Simulation summary

triclinic SnSiGeO₆ (P1) | DFT-PBEsol | calculated band gap: 2.9 eV
indium, (001) thin film, about 7 Å thick, with Ag for the outermost In | DFT-PBE | calculated band gap: 0.0 eV
c-boron nitride(110) slab, 7.7 Å film | HSE06@PBE | calculated band gap: 3.9 eV; vs measured: bulk BN (cubic, F-43m): band gap 6.0 eV (uncertainty 0.5 eV, X-ray emission spectra)
rutile stannic oxide | HSE06@PBE | calculated band gap: 2.5 eV; vs measured: band gap 3.7 eV (n-type)
trigonal MgZn₂O₃(11-20) slab (P3m1), 6.5 Å film | HSEsol | calculated band gap: 3.4 eV; vs measured: MgZn2O3 (alloy, P63mc): band gap 3.99 eV (film, optical transmission)
monoclinic TiGeSi(001) slab (C2/c), 10.9 Å film | DFT-r2SCAN | calculated band gap: 0.0 eV
layered hexagonal aluminum nitride(10-10) slab (P6₃/mmc), 5.7 Å film | HSE06@PBE | calculated band gap: 2.9 eV; vs measured: bulk AlN (2H wurtzite, P63mc): band gap 6.3 eV (direct)
rhombohedral ZrSiC₂(11-20) slab (R3m), 9.9 Å film | HSE06@PBE | calculated band gap: 1.5 eV